First-principles data

We ran DFT (r2SCAN) on TaCu2KSe4 (No. 40) (+2% (010) biaxial strain) and found that its elastic strain energy is 3.059 meV/atom and its mean in-plane normal stress in the tension-positive convention is 0.989 GPa.
We ran SevenNet-0 (machine-learned potential) on WPb2TeO8 (No. 82) and found that its elastic constant C44 is 17.35 GPa, its ν_VRH is 0.373, its longitudinal acoustic velocity (polycrystalline average) is 3.482 km s⁻¹, its vt (polycrystal) is 1.568 km s⁻¹ and its ΘD (elastic) is 209.8 K.
When FeBi2ScO6 (No. 146) is calculated with DFT (PBEsol) (remark: not the ground state), the formation energy is -1.82 eV per atom.
We ran DFT (PBE) on Ga3Al4As7 (No. 160) (R3m ordering, 43% unlike pairs) and found that its calculated min. direct gap is 0.772 eV.
When Ga2In2P3Sb (No. 38) (under uniaxial strain of -2.4% in the [100] direction, other dimensions fixed) is calculated with PBE+D4, the elastic strain energy is 5.560 meV/atom and the uniaxial stress σ (positive in tension) is -2.965 GPa.
We ran LAK on ScBN2 (No. 156) and found that its electron band mass is 0.27 m₀.
We ran DFT (PBEsol) on AlGa5N4P2 (No. 156) (-4.5% (0001) biaxial strain) and found that its density of states N(E) averaged over approximately EF ± 0.4 eV is 0.124 states/eV per atom.
When InAgPBr (No. 10) (external pressure of 6 GPa) is calculated with PET-OMAD-S (machine-learned potential), the volume is 20.0 A^3/atom.
We ran DFT (r2SCAN) on FeB-type titanium monosilicide and found that its density of states N(E) averaged over approximately EF ± 0.2 eV is 0.277 states/eV per atom.
When YLu (No. 221) is calculated with DFT (PBEsol), the formation energy is 0.13 eV per atom.
When rhombohedral potassium niobium oxide (-1% (0001) biaxial strain) is calculated with DFT (PBEsol), the volume is 12.6 A^3/atom. When unstrained KNbO3 (P4mm) is measured, the volume is 12.98 Å³/atom (diffraction).
When InGa3Se2S2 (P3m1) (+3% biaxial strain in the (0001) plane, other dimensions held) is calculated with DFT (LDA), the harmonic mean of the directional hole effective masses is 0.166 m₀, the elastic strain energy is 15.57 meV/atom and the mean in-plane normal stress in the tension-positive convention is 3.349 GPa.
When Zr4CrN5 (I4/m) is calculated with LAK, the density of states N(E) averaged over approximately EF ± 0.2 eV is 0.308 states/eV per atom, the degree of spin polarisation around EF is 14.37 % and the largest single-site spin moment (m_max) is 3.029 μ_B.
We ran DFT (PBE) on Zn2SSe (No. 156) and found that its D_calc is 4.599 g cm⁻³, its mean nearest-neighbor separation is 2.390 Å, its lattice parameter a is 3.945 Å, its c lattice constant is 6.478 Å and its average of the 4 shortest interatomic distances from the Zn site is 2.421 Å.
We ran DFT (PBEsol) on Sn2Au3Ni3 (No. 166) and found that its volume is 15.8 A^3/atom.
We ran r²SCAN+D3(BJ) on ThGeO4 (I41/a) and found that its lowest ω_opt(Γ) (< 0 if imaginary) is 112.7 cm-1, its average electronic part of the relative permittivity is 4.111, its n_avg (long-wavelength limit, mean over directions) is 2.027 and its optical birefringence (extraordinary minus ordinary) is 0.002. As measured, ThGeO4 (I41/amd) has a refractive index of 1.954 (at 589 nm, along c, polarizing microscope).
We ran SevenNet-0 (machine-learned potential) on YTaO4 (yttrium tantalate) (No. 31) and found that its formation energy is -3.16 eV per atom. Experiment gives YTaO4 (M' monoclinic, P2/c) a formation enthalpy of -2067 kJ/mol (powder, 298 K, oxide melt solution calorimetry with literature oxide enthalpies).
We ran DFT (PBEsol) on Mn2CdO3 (No. 12) (spin-polarized, FM) and found that its lattice parameter a is 16.56 Å, its b-axis lattice constant is 3.170 Å, its c lattice constant is 5.574 Å, its D_calc is 6.489 g cm⁻³, its mean nearest-neighbor separation is 2.202 Å and its cell angle beta (conventional cell) is 109.0 °.
We ran DFT (PBE) on TiNaSi2O6 (No. 15) (+0.75% strain applied along the [100] axis) and found that its net spin moment is 0.10 μB per atom.
We ran revPBE on GaAlIn2O6 (No. 146) (-3% biaxial strain parallel to (0001), zero out-of-plane strain) and found that its elastic strain energy is 30.02 meV/atom and its mean in-plane normal stress in the tension-positive convention is -15.18 GPa.
When HgZn5S4Se2 (Cm) (+0.5% biaxial strain in the (001) plane) is calculated with DFT (PBE), the volume is 22.4 A^3/atom.
When PtVS2Se2 (No. 164) (-1.6% (0001) biaxial strain) is calculated with PBE+D3(BJ), the density of states N(E) averaged over approximately EF ± 0.4 eV is 0.453 states/eV per atom, the degree of spin polarisation around EF is 53.74 %, the largest single-site spin moment (m_max) is 1.219 μ_B, the elastic strain energy is 3.289 meV/atom and the mean in-plane normal stress in the tension-positive convention is -1.911 GPa.
When anti-CdCl2-type Cs2O (R-3m) (at 6 GPa) is calculated with PET-OMat-S (machine-learned potential), the volume is 27.3 A^3/atom. As measured, Cs2O (R-3m) at ambient pressure has a volume of 33.10 Å³/atom (diffraction).
When Mn2GaAlPb2 (P4mm) is calculated with MACE-MPA-0 (machine-learned potential), the lowest ω_opt(Γ) (< 0 if imaginary) is 50.29 cm-1.
We ran DFT (LDA) on Ga3InO6 (No. 7) and found that its calculated E_gap is 1.77 eV. Measurements on (In0.25Ga0.75)2O3 (alloy) find a band gap of 4.55 eV (film).
When 2H-tungsten disulphide is calculated with rev-vdW-DF2, the bulk elastic modulus is 60 GPa. Experiment gives WS2 (P63/mmc) a bulk modulus of 61 GPa.
We ran DFT (PBEsol) on WTa2 (No. 69) and found that its volume is 16.9 A^3/atom.
When TiSiO4 (titanium orthosilicate) (No. 186) is calculated with DFT (PBEsol), the electron band mass is 2.80 m₀.
We ran DFT (PBEsol) on a two-dimensional (2D) nanosheet of ScSbTe3 (remark: doubtful) and found that its ionisation energy is 4.49 eV.
We ran non-SCC DFTB (tight binding) on β-silicon nitride (+1.5% strain applied along the [0001] axis) and found that its volume is 10.5 A^3/atom. As measured, unstrained Si3N4 (P63/m) has a volume of 10.40 Å³/atom (295 K, diffraction).
When Ga3N2P (No. 156) (-2% (0001) biaxial strain) is calculated with PET-OMAD-S (machine-learned potential), the volume is 13.5 A^3/atom.
We ran PET-OMAD-S+D3(BJ) (machine-learned potential) on Mo2SSe2Te (No. 156) (external pressure of 4 GPa) (remark: without LO-TO splitting) and found that its highest phonon wavenumber at q = 0 (without LO–TO splitting) is 434 cm-1.